Crystal & Space group & System & experimental value & Functional & Remark & Result \\
\hline
MnAlBSnO$_6$ & R3 & at the lattice parameters of HgAlBSnO$_6$ & - & TASK & - & maximum atom-resolved spin moment 4.630 μ_B \\
ZnCuMo2O8 & P-1 & at 4 GPa & - & HSE & - & maximum atom-resolved spin moment 0.744 μ_B \\
PtIrBaO$_6$ & P312 & - & - & mTASK & - & maximum atom-resolved spin moment 1.442 μ_B \\
Ga$_3$Co$_2$RuSc$_3$ & P$\bar{6}$2m & - & - & DFT-LDA & doubtful & maximum atom-resolved spin moment 0.000 μ_B \\
HMnOI & Pmc2$_1$ & - & - & r2SCAN+rVV10 & - & maximum atom-resolved spin moment 4.522 μ_B \\
FeLu$_2$LiO$_6$ & R$\bar{3}$ & parallel magnetic moments & - & PBEsol+U & - & maximum atom-resolved spin moment 2.634 μ_B \\
AlCr$_4$CuSe$_8$ & F$\bar{4}$3m & under uniaxial strain of +1% in the [110] direction & - & GGA-PBEsol & - & maximum atom-resolved spin moment 2.758 μ_B; energy relative to the unstrained structure 0.486 meV per atom; uniaxial tensile stress (negative in compression) 0.911 GPa \\
PtVS$_3$Se & Pm & at the lattice parameters of SnPtS$_3$Se & - & HSE & - & maximum atom-resolved spin moment 1.742 μ_B \\
MoPbF$_6$ & P312 & - & - & DFT-LDA & - & maximum atom-resolved spin moment 1.580 μ_B; energy difference ΔE with respect to the R$\bar{3}$m phase 51.06 meV per atom \\
Mn4Hg2SeTe5 & Cm & on the lattice of Cd4Hg2SeTe5 & - & HSE & - & maximum atom-resolved spin moment 4.581 μ_B \\
VTiF$_6$ & I4/mmm & - & - & r²SCAN & - & maximum atom-resolved spin moment 2.401 μ_B \\
PtMn & P4/mmm & +3% biaxial strain in the (100) plane & unstrained PtMn (P4/mmm): ordered moment = 4.3 μB (powder, for Mn, 295 K, neutron diffraction) & GGA-PBEsol & - & maximum atom-resolved spin moment 3.625 μ_B; energy relative to the unstrained structure 31.31 meV per atom; average of the two in-plane principal stresses (tension taken as positive) 11.49 GPa \\
spinel Ni$_2$GeO$_4$ & - & under uniaxial strain of +3% in the [110] direction & unstrained Ni2GeO4 (cubic, Fd-3m): ordered moment = 2.2 μB (for Ni, 4.2 K) & PBEsol+U & - & maximum atom-resolved spin moment 1.733 μ_B \\
FePd & Pm$\bar{3}$m & - & FePd (CuAu type, P4/mmm): ordered moment = 2.9 μB (for Fe, ordered state) & optB86b-vdW & not the ground state & maximum atom-resolved spin moment 3.032 μ_B \\
calcium chromium cobalt carbide (CaCrCoC2) & I-4m2, tetragonal & ↑↑ spin arrangement & - & r2SCAN-L & doubtful & maximum atom-resolved spin moment 1.034 μ_B \\
SmOBr & R$\bar{3}$m & - & - & HSE & - & maximum atom-resolved spin moment 4.903 μ_B \\
NiZnO$_2$ & Pmmm & - & - & GGA-PBEsol & - & maximum atom-resolved spin moment 1.331 μ_B \\
Ca3FeRuO8 & R3m & - & - & HSE & - & maximum atom-resolved spin moment 3.124 μ_B \\
IrBa$_3$O$_6$ & C2/m & under biaxial strain of +2.4% in the (010) plane, other dimensions fixed & - & mBEEF & - & maximum atom-resolved spin moment 1.583 μ_B \\
PdCoSrO$_6$ & P$\bar{3}$1m & under uniaxial strain of -2% in the [0001] direction & - & optPBE-vdW & - & maximum atom-resolved spin moment 1.109 μ_B \\
NiCaF$_5$ & Immm & - & - & AK13 & - & maximum atom-resolved spin moment 0.746 μ_B \\
beta-FeBiO$_3$ & - & - & FeBiO3 (rhombohedrally distorted perovskite, R3c): ordered moment = 4.11 μB (single crystal, for Fe) & HSE & not the ground state & maximum atom-resolved spin moment 4.241 μ_B \\
NiO & I4/mmm & spins up-up-down & NiO (phase not stated): ordered moment = 1.9 μB (for Ni, antiferromagnetic ordered phase) & rev-vdW-DF2 & - & maximum atom-resolved spin moment 1.399 μ_B; ΔE with respect to the FM-start solution -170.3 meV per Ni atom \\
AmOCl & P4/nmm & +0.75% uniaxial strain along [110] & - & mBEEF & - & maximum atom-resolved spin moment 6.140 μ_B \\
VMo$_3$S$_8$ & P$\bar{6}$m2 & under biaxial strain of +1.5% in the (0001) plane, other dimensions fixed & - & HSE06+D3(BJ) & - & maximum atom-resolved spin moment 1.144 μ_B \\
NiIr$_7$ & Fm$\bar{3}$m & - & - & DFT-LDA & doubtful: the smearing may have much effect on the result & maximum atom-resolved spin moment 0.459 μ_B \\
LaMnSbO6 & P312 & +2% biaxial strain in the (0001) plane & - & r2SCAN+rVV10 & - & maximum atom-resolved spin moment 2.670 μ_B; orbital magnetic moment of the most magnetic element -0.019 μ_B; energy relative to the unstrained structure 9.512 meV per atom; average of the two in-plane principal stresses (tension taken as positive) 5.757 GPa \\
perovskite VScO$_3$ & - & under uniaxial strain of +1% in the [010] direction & - & Hartree-Fock & - & maximum atom-resolved spin moment 1.712 μ_B \\
Cd$_3$MnMg$_4$S$_4$Te$_4$ & Cm & under uniaxial strain of +4.5% in the [010] direction & - & HSE & - & maximum atom-resolved spin moment 4.510 μ_B \\
Pu$_2$O$_2$S & P$\bar{3}$m1 & under uniaxial strain of +2.4% in the [0001] direction & - & PBEsol+U+SOC & - & maximum atom-resolved spin moment 4.712 μ_B; largest magnitude of the atomic orbital moment μ$_L$ 3.556 μ_B \\
NiCO5 & P1 & spins 90° spiral & - & rVV10 & - & maximum atom-resolved spin moment 1.165 μ_B; ΔE with respect to the FM-start solution 0.084 meV per Ni atom \\
FeNa$_2$Br$_4$ & Cmmm & spin spiral, turn angle 120° & - & DFT-LDA & - & maximum atom-resolved spin moment 3.470 μ_B \\